With DFT-PBEsol, we obtain for orthorhombic Cs₂InAs (space group Amm2) a calculated minimum direct band gap of 0.260 eV.

With DFT-r2SCAN, we obtain for tetragonal Ga₂SSe₂ (space group I4₁md) a total (electronic + ionic) dielectric constant of 8.

Calculations on rhombohedral In₃Al₂N₃P₂ (space group R3m) with r2SCAN+SOC yield an E_form of -0.4 eV per atom.

With DFT-PBEsol, we obtain for trigonal LiSrZnF₆ (space group P312) ((0001) in-plane biaxial strain of -0.75%) a V/N of 13 Å3/atom.

With DFT-PBEsol, we obtain for monoclinic FePO (space group P2₁/c) a calculated band gap of 0.0 eV.

With DFT-HSE06, we obtain for hexagonal Mg₂TiZn₆ (space group P6/mmm) an E_form of -0.1 eV per atom.

Calculations on InAl2P2Sb (space group Cm) with DFT-PBEsol (remark: doubtful) yield a total (electronic + ionic) dielectric constant of 13.

With PBEsol+DMFT, we obtain for ilmenite-type lithium niobate a highest long-lived on-site d-electron moment in the paramagnetic (PM) phase of 0.000 Bohr magnetons and a largest instantaneous d-shell magnetic moment of 1.366 Bohr magnetons.

With evGW@r2SCAN, we obtain for monoclinic SrCa₂PbTe₄ (space group P2/m) a calculated band gap of 3.1 eV.

Calculations on B2NP (space group R3m) with SevenNet-l3i5 (machine-learned potential) yield a V/N of 8 Å3/atom.

With DFT-PBEsol, we obtain for Cd3Zn5S8 (space group P3m1) an electron effective mass of 0.15 m_e.

With DFT-PBEsol, we obtain for Ba3SnTe4 (space group Pm-3m) (remark: doubtful) a mean high-frequency relative permittivity of 10.11 and a long-wavelength refractive index n_∞ averaged over polarisation directions of 3.179.

With DFT-PBEsol, we obtain for orthorhombic ordered Sn₀.₁₂₅Ge₀.₁₂₅Si₀.₇₅ (space group Pmm2) (at 4 gigapascals) a V/N of 21 Å3/atom.

With BEEF-vdW, we obtain for tetragonal Ir₃Ru (space group P4/mmm) a density of electronic states g(E) within roughly 0.2 eV on either side of the Fermi level of 0.991 states/eV per atom and an avg. Fermi velocity v_F of 5.954 10⁵ m/s.

With DFT-r2SCAN, we obtain for rhombohedral Al₇As₂Sb₅ (space group R3m) a unit cell dimension a of 4.269 angstrom, a length of lattice vector c of 73.27 angstrom, a mass density of 4.082 g cm⁻³ and an average nearest-neighbor distance of 2.580 angstrom.

With r2SCAN+D3(BJ)-ATM, we obtain for monoclinic CsK₂TlF₄ (space group Cm) a calculated band gap of 4.2 eV.

Calculations on orthorhombic BaY₂S₂Se₂ (space group Cccm) (in the BaIn₂S₂Se₂ lattice) with DFT-r2SCAN yield an average nearest-neighbor distance of 2.689 angstrom and an average distance from the Y site to its 4 nearest neighbors of 2.658 angstrom.

Calculations on hexagonal Hf₂InN (space group P6₃/mmc) with WC yield a density of electronic states g(E) within roughly 0.2 eV on either side of the Fermi level of 0.359 states/eV per atom.

Calculations on trigonal V₄As₂CN (space group P-3m1) with PET-OMAD-S (machine-learned potential) yield an elastic tensor component C44 of 146.8 GPa, a ν_H of 0.277, a polycrystalline longitudinal sound velocity of 7.088 km s⁻¹, a transverse acoustic velocity v_T in polycrystalline form of 3.936 km s⁻¹ and an elastic Debye temperature θ_D of 578.8 K.

Calculations on hexagonal RbCd₅ (space group P6/mmm) with PET-MAD-S 1.6 (machine-learned potential) yield a V/N of 27 Å3/atom.

Calculations on CrB-type nickel monoboride with DFT-HSE06 yield a V/N of 8 Å3/atom. Experimentally, it has a volume of 8.02 Å³/atom (diffraction).

Calculations on Cd2Zn2SeTe3 (space group Cm) (on the lattice of Mg2Zn2SeTe3) with DD-r2SCANH yield a calculated band gap of 1.8 eV.

Calculations on monoclinic NbTa₂W₃ (space group P2/m) with DFT-PBEsol yield a density of electronic states g(E) within roughly 0.2 eV on either side of the Fermi level of 0.716 states/eV per atom, a modulus of rigidity (Hill average) of 81.80 GPa, a polycrystalline Young's modulus (Hill) of 222.0 GPa, an orientationally averaged unscreened plasma frequency of 7.431 eV, a ρ_0λ averaged over transport directions of 7.095 10⁻¹⁶ Ω m² and a ν_H of 0.357.

Calculations on monoclinic Cs₂Te₅ (space group C2/m) with HSEsol yield a calculated minimum direct band gap of 1.249 eV.

Calculations on L12 VPd₃ (+2.25% axial strain in the [111] direction) with LAK (remark: not the ground state) yield a density of electronic states g(E) within roughly 0.2 eV on either side of the Fermi level of 1.233 states/eV per atom, an avg. Fermi velocity v_F of 2.522 10⁵ m/s, a spin polarization near the Fermi level of 75.92 % and a largest on-site spin moment of 1.819 Bohr magnetons.

With DFT-r2SCAN, we obtain for CaPo (space group Fm-3m) a V/N of 35 Å3/atom.

With rev-vdW-DF2, we obtain for tetragonal Y₂ZrP₃ (space group I4/mmm) ((001) in-plane biaxial strain of -0.5%) a density of electronic states g(E) within roughly 0.2 eV on either side of the Fermi level of 0.264 states/eV per atom, an E_strained − E_unstrained of 0.976 meV per atom and an average in-plane stress (tensile positive) of -1.445 GPa.

Calculations on rhombohedral Ta₄Re (space group R-3m) with DFT-HSE06 (remark: without LO-TO splitting) yield an ω_max(Γ) of 197 cm-1.

With SevenNet-0 (machine-learned potential), we obtain for L21 Co₂FeAl (+1.5% axial strain in the [111] direction) a lowest ω_opt(Γ) (< 0 if imaginary) of 175.0 cm-1.

With DFT-HSE06, we obtain for AlLa2 (space group P4/mmm) (on the lattice of MgLa2) a density of electronic states g(E) within roughly 0.2 eV on either side of the Fermi level of 0.871 states/eV per atom.

With r2SCAN+D3(BJ), we obtain for monoclinic Bi₂SSeTe (space group P2₁/m) a V/N of 31 Å3/atom.

Calculations on trigonal Ga₂C (space group P-3m1) with DFT-HSE06 yield a density of electronic states g(E) within roughly 0.2 eV on either side of the Fermi level of 0.131 states/eV per atom.